Calculated properties

[r2SCAN] V4Rh3Pt2 (C2/m): highest spin moment in any atom-centred sphere = 1.12 Bohr magnetons
[r2SCAN] Ti5VIr6 (Immm): highest spin moment in any atom-centred sphere = 1.50 Bohr magnetons
[r2SCAN] Li14Mn2S9 (P-3): highest spin moment in any atom-centred sphere = 4.11 Bohr magnetons
[r2SCAN] RbCoVSe3 (P2_1/m): highest spin moment in any atom-centred sphere = 2.04 Bohr magnetons
[r2SCAN] VMnIr6 (P-6m2): highest spin moment in any atom-centred sphere = 3.33 Bohr magnetons
[r2SCAN] Mn3CoP4 (Pm): highest spin moment in any atom-centred sphere = 2.36 Bohr magnetons
[r²SCAN+U] FeOF (P21/c): highest spin moment in any atom-centred sphere = 3.84 Bohr magnetons, splitting between spin-up and spin-down bands averaged over the top 1 eV of filled states = 0.080 eV, avg. spin splitting (CBM to CBM + 1 eV) = 0.018 eV, energy change from the most favourable altermagnetic order to the most favourable competing order = 2.7 meV per magnetic atom [experiment: FeOF (P42/mnm): ordered moment = 4.8 μB (for Fe, 4.2 K)]
[r2SCAN] Cs3PtO4 (I4/mmm): highest spin moment in any atom-centred sphere = 0.85 Bohr magnetons
[r²SCAN+U] CaCu(AsO4)(OH) (P2_12_12_1): highest spin moment in any atom-centred sphere = 0.73 Bohr magnetons, splitting between spin-up and spin-down bands averaged over the top 1 eV of filled states = 0.023 eV, avg. spin splitting (CBM to CBM + 1 eV) = 0.001 eV
[r2SCAN] ThAl (Cmcm): highest spin moment in any atom-centred sphere = 0.15 Bohr magnetons
[r2SCAN] MnAu5Al2 (Pbam): highest spin moment in any atom-centred sphere = 4.07 Bohr magnetons, energy change from the most favourable altermagnetic order to the most favourable competing order = -64 meV per magnetic atom
[r2SCAN] Y4Co4In (C2/m): highest spin moment in any atom-centred sphere = 1.40 Bohr magnetons
[r2SCAN] VNiAs (Pnma): highest spin moment in any atom-centred sphere = 1.80 Bohr magnetons, energy change from the most favourable altermagnetic order to the most favourable competing order = -57 meV per magnetic atom
[r2SCAN] MnAu6Zn5 (P2/m): highest spin moment in any atom-centred sphere = 4.20 Bohr magnetons
[r2SCAN] LaSc5 (Cm): highest spin moment in any atom-centred sphere = 0.41 Bohr magnetons
[r2SCAN] Zr5Co4Pt (P4/mmm): highest spin moment in any atom-centred sphere = 1.61 Bohr magnetons
[r²SCAN+U+rVV10] TlGeVI6 (P312): highest spin moment in any atom-centred sphere = 2.47 Bohr magnetons
[r²SCAN+U] Cs2TlCoF6 (Immm): highest spin moment in any atom-centred sphere = 3.13 Bohr magnetons
[r2SCAN] filled skutterudite YbFe4Sb12: highest spin moment in any atom-centred sphere = 1.42 Bohr magnetons, energy change from the most favourable altermagnetic order to the most favourable competing order = -17 meV per magnetic atom
[r2SCAN] Ni12In3Sb (P4/mmm): highest spin moment in any atom-centred sphere = 0.40 Bohr magnetons
[r²SCAN+U] Rb4KNp3O12 (I4/mmm): highest spin moment in any atom-centred sphere = 0.89 Bohr magnetons, splitting between spin-up and spin-down bands averaged over the top 1 eV of filled states = 0.024 eV, avg. spin splitting (CBM to CBM + 1 eV) = 0.018 eV, energy change from the most favourable altermagnetic order to the most favourable competing order = 0.0 meV per magnetic atom
[r2SCAN] Y2Fe3Al9 (Cmcm): highest spin moment in any atom-centred sphere = 2.12 Bohr magnetons, energy change from the most favourable altermagnetic order to the most favourable competing order = -13 meV per magnetic atom
[r²SCAN+U+rVV10] Tl2HgMnCl6 (C2/m): highest spin moment in any atom-centred sphere = 4.44 Bohr magnetons
[r2SCAN] Ti3V2Zn (P4/mmm): highest spin moment in any atom-centred sphere = 2.12 Bohr magnetons
[r²SCAN+U] Ti6O7 (P-1): highest spin moment in any atom-centred sphere = 0.54 Bohr magnetons
[r2SCAN] CuMnTeS (R3m): highest spin moment in any atom-centred sphere = 4.09 Bohr magnetons
[r²SCAN+U] CaCr2(P2O7)2 (P1): highest spin moment in any atom-centred sphere = 2.43 Bohr magnetons
[r²SCAN+U] CaCu2F6 (C2/m): highest spin moment in any atom-centred sphere = 0.80 Bohr magnetons
[r²SCAN+U] Li4Fe2WTeO12 (P1): highest spin moment in any atom-centred sphere = 3.36 Bohr magnetons
[r2SCAN] Mn2Pd8Te (C2/m): highest spin moment in any atom-centred sphere = 4.13 Bohr magnetons
[r²SCAN+rVV10] Ni(SCN)2 (C2/m): highest spin moment in any atom-centred sphere = 1.46 Bohr magnetons [experiment: ordered moment = 1.75 μB (for Ni, 1.5 K, neutron powder diffraction)]
[r2SCAN] Ta2VPt3 (Pmma): highest spin moment in any atom-centred sphere = 1.67 Bohr magnetons